Crystal, Space group, System, Method, Remark, Result, observed
B2 TiZn, Pm-3m, "(110) surface, 6.6 Å film", DFT-PBEsol, -, surface energy per unit area 2.10 J/m2, -
KRb3Ni2O4, Amm2, -, hybrid DFT (HSE06), doubtful: it includes the strain energy of another functional's geometry, enthalpy of mixing ΔH_mix from the I4/mmm end members Rb2NiO2 and K2NiO2 5.699 meV atom⁻¹, -
K5Ba2Sb3, I4/mmm, -, HSEsol, -, calculated band gap 1.05 eV, -
CrZrN2, P4/mmm, "(110) surface, 8.8 Å film", DFT-PBEsol, -, total magnetic moment per atom 0.73 Bohr magnetons per atom, -
α-BiB3O6, -, "V_O^0 defect (site 2 of 3), 30-atom simulation cell", DFT-PBE, -, mean outward relaxation of the nearest neighbours around the defect -0.076 angstrom; maximum host-atom displacement Δr_max 0.549 angstrom, -
CsCl-type TiFe, -, -, WC, doubtful: it includes the strain energy of another functional's geometry, heat of formation -0.48 eV/atom, "formation enthalpy = -45 kJ/mol, or -0.233 eV per atom (at 298 K, by solution calorimetry)"
Ga, Cmce, "(010) surface, 7.7 Å film", CHGNet 0.3.0 (machine-learned potential), -, surface energy per unit area 0.22 J/m2, Ga (Cmce): mean surface energy = 0.77 J/m² (293 K)
Cd2Zn2TeSe3, R3m, -, DFT (LDA), doubtful: the cell and its end members may not have kept one structure, enthalpy of mixing ΔH_mix from the R3m end members CdZnSe2 and CdZnTe2 3.193 meV atom⁻¹, -